DFT results

Compound	Space group	System	Functional	Remark	Result	expt.
platinum cobalt silicide (PtCo<sub>2</sub>Si<sub>6</sub>)	Immm	(001) surface, 11.4 Å film	PBEsol	-	work function φ 4.97 eV	-
MnP-type CrP	-	(100) surface, 5.3 Å film	PBEsol	doubtful	work function φ 5.06 eV	-
copper nickel iodide (CuNi<sub>3</sub>I<sub>8</sub>)	C2/m	nanosheet, 2 layers	PBE+D3(BJ)	-	near-Fermi-level density of states (DOS, window half-width ≈ 0.2 eV) 0.495 states/eV per atom; spin polarisation of the electronic states near the Fermi level 63.74 %; highest spin magnetic moment among all atomic sites 1.161 μ_B	-
gallium telluride (Ga<sub>7</sub>Te<sub>10</sub>)	R32	-	PBE	-	unit-cell parameter a 14.73 Å; cell parameter along the c axis 18.17 Å	a = 14.323, c = 17.855 Å (diffraction)
L10 IrV	P4/mmm	(110) surface, 7.7 Å film	PBEsol	-	near-Fermi-level density of states (DOS, window half-width ≈ 0.2 eV) 1.330 states/eV per atom	-
hafnium titanium nitride (HfTi<sub>2</sub>N<sub>3</sub>)	P2/m	-	PBEsol	doubtful: it includes the strain energy of another functional's geometry	E<sub>form</sub> -1.92 eV per atom	-
In5AlAs6	P1	Sn substituting for In (site 2 of 5), 1 in 10	r²SCAN	-	unit-cell parameter a 4.294 Å; b lattice parameter 7.420 Å; cell parameter along the c axis 11.32 Å; mean distance between the dopant and its 4 nearest neighbours 2.653 Å; change in average atomic volume 1.429 %	-
cobalt nickel silicide (CoNi<sub>3</sub>Si<sub>4</sub>)	Pm	-	PBE	-	near-Fermi-level density of states (DOS, window half-width ≈ 0.4 eV) 0.290 states/eV per atom	-